6H-SZn by DD-RSH-CAM => theoretical largest eigenvalue gap in the neighborhood of the Fermi level 4.084 eV, theoretical HOMO-LUMO gap 4.084 eV; vs expt.: band gap 3.84 eV (6H)
Cu₆MnSe₈W (P4̄m2), neutral selenium interstitial, simulation box of 32 atoms by PBE0 => theoretical largest eigenvalue gap in the neighborhood of the Fermi level 0.558 eV, theoretical HOMO-LUMO gap 0.558 eV, cell spin magnetic moment 6 Bohr magnetons, maximum local spin moment 4.098 Bohr magnetons
CoRhSnTi (F4̄3m) by PBEsol (remark: not the ground state) => DOS near E_F (about ±0.4 eV) 0.734 states/eV per atom, spin polarisation near the Fermi level -14.57 %, maximum local spin moment 1.279 Bohr magnetons
CuSc₂Y(110) slab (Cmcm), film thickness 4.2 Å by PBEsol => surface energy per unit area 1.36 J/m2
CdIn2S2Se2 (C2), Pb substituting for In (site 1 of 2), 1 in 10 by LDA (remark: doubtful: it includes the strain energy of another functional's geometry) => ΔE_sub 1.48 eV
LaCu2Sb2Se2O4 (Fmmm) by rev-vdW-DF2 (remark: doubtful: the average over energy may be far from the value at the Fermi level itself, and can even change the other way) => DOS near E_F (about ±0.4 eV) 0.264 states/eV per atom
In₈MgSe₇ (Cm), close dopant pair by HSE06 (remark: doubtful: it includes the strain energy of another functional's geometry) => pair association energy (negative favors association) -1.294 eV
CuIn₂LiSe₄ (I4̄2m), neutral vacant selenium site, simulation box of 32 atoms by DD-PBE0 => theoretical largest eigenvalue gap in the neighborhood of the Fermi level 0.905 eV, theoretical HOMO-LUMO gap 0.905 eV; vs expt.: undoped CuIn2LiSe4 (alloy, I-42d): band gap 1.5 eV
Al₃Ge₂Hf₃Pt(101̄0) slab (P6̄2m), film thickness 11.7 Å by SG4 => theoretical VBM–CBM gap 0.00 eV
Al₇AuLa₂ (P4mm), neutral vacant gold site, 40-site supercell, all Δμ = 0 relative to the elemental phases by AM05 (remark: doubtful: it includes the strain energy of another functional's geometry) => formation energy E_f 2.36 eV
Al₂₅Sc₂Ti₉ (C2), two widely spaced dopants by HSE12s (remark: doubtful: it includes the strain energy of another functional's geometry) => pair association energy (negative favors association) 0.646 eV
AlCu₅Ni₆(001) slab (Immm), film thickness 16.0 Å by PBEsol => workfunction 4.92 eV
NiSnTe₄ (P2/m), neutral vacant tellurium site (next to 2 Ni), 24-site supercell, all Δμ = 0 relative to the elemental phases by MACE-MPA-0 (machine-learned potential) => formation energy E_f 0.57 eV
2H-NbSe2 (P63/mmc), P substituting for Se, 1 in 36 by r²SCAN+D3(BJ) (remark: doubtful: the cells may differ in a second way, such as a distortion that only some of them made, so their differences needn't come from the stated change) => DOS near E_F (about ±0.4 eV) 0.571 states/eV per atom
BCo₆Hf₂ (P4/mmm), neutral cobalt on the hafnium site, 36-site supercell, all Δμ = 0 relative to the elemental phases by PBEsol => formation energy E_f 2.65 eV
CGa₂Ti₆(111) slab (Fm3̄m), film thickness 4.7 Å by PBEsol+SOC => total magnetic moment per atom 0.68 μB per atom